PBEsol run on Ni3Sb [P63/mmc], +1% biaxial strain in the (0001) plane finished: computed bandgap energy = 0.0 eV
LDA run on Sn3S4Se2 [C2/m], C2/m atomic arrangement with 39% mixed pairs finished: computed bandgap energy = 0.7 eV
HSE06@PBE run on strontium nitride chloride (Sr2NCl) [R-3m] finished: computed bandgap energy = 2.9 eV
vdW-DF-C09 run on La2YSc3O9 [P-3m1] finished: computed bandgap energy = 2.6 eV
r2SCAN+D3(BJ) run on Cu3Zn3OS5 [P3m1], at 1 GPa finished: computed bandgap energy = 0.0 eV
PW91 run on K2NiO2 [I4/mmm], -3.6% biaxial strain in the (001) plane finished: computed bandgap energy = 0.6 eV
WC run on tetragonal dimolybdenum boride, biaxially strained by -2% in the (001) plane finished: computed bandgap energy = 0.0 eV [experiment: unstrained Mo2B (I4/mcm): band gap = 0 eV (a metal, no gap)]
r2SCAN run on YGaAl6O12 [P1], on the lattice of YInAl6O12 finished: computed bandgap energy = 4.4 eV
r2SCAN run on barium hexaboride (BaB6) [Pm-3m], biaxially strained by -3.6% in the (110) plane finished: computed bandgap energy = 0.0 eV
GFN1-xTB (tight binding) run on GeSi5 [Imm2], at 4 GPa finished: computed bandgap energy = 0.4 eV
PBE run on Mg3Cd2Zn3O8 [P3m1], +1.5% strain applied along the [1-100] axis finished: computed bandgap energy = 0.7 eV
HSE06@PBE run on Mg3SeTe2 [P3m1], biaxially strained by +0.5% in the (0001) plane finished: computed bandgap energy = 2.7 eV
GW (G0W0@LDA) run on InBN2 [P3m1], at 6 GPa finished: computed bandgap energy = 1.6 eV
HSE06@PBE run on Ga3AlAs4 [Cm], biaxially strained by -0.5% in the (001) plane finished: computed bandgap energy = 1.5 eV [experiment: Ga0.75Al0.25As (alloy, F-43m): band gap = 1.81 eV (film, 300 K, direct, reflectivity)]
LDA run on AgLiS [Cmcm] finished: computed bandgap energy = 1.4 eV
WC run on Y3LuO6 [R3], biaxially strained by +3.6% in the (0001) plane finished: computed bandgap energy = 3.8 eV
r2SCAN run on HfZrSe4, sheet finished: computed bandgap energy = 0.9 eV
PBEsol run on Si2CGe [Pmm2] finished: computed bandgap energy = 0.0 eV
SCAN run on Ta2VMn [P2/m], biaxially strained by -2% in the (001) plane finished: computed bandgap energy = 0.0 eV
HSE06@PBE run on ZrSi2O6 [C222] finished: computed bandgap energy = 6.8 eV
GW (G0W0@PBE) run on cubic NaTaO3 [Pm-3m] finished: computed bandgap energy = 3.6 eV [experiment: NaTaO3 (perovskite, Pnma): band gap = 4.0 eV (approximate)]
r2SCAN run on zinc sulfide (ZnS) [P3m1], biaxially strained by -3.6% in the (0001) plane finished: computed bandgap energy = 2.7 eV [experiment: unstrained ZnS (sphalerite, F-43m): band gap = 3.54 eV (298 K)]
HSE06@PBE run on HfSiC2 [P63mc] finished: computed bandgap energy = 1.6 eV
GW (G0W0@PBE) run on MgCdSSe [Pmm2] finished: computed bandgap energy = 2.8 eV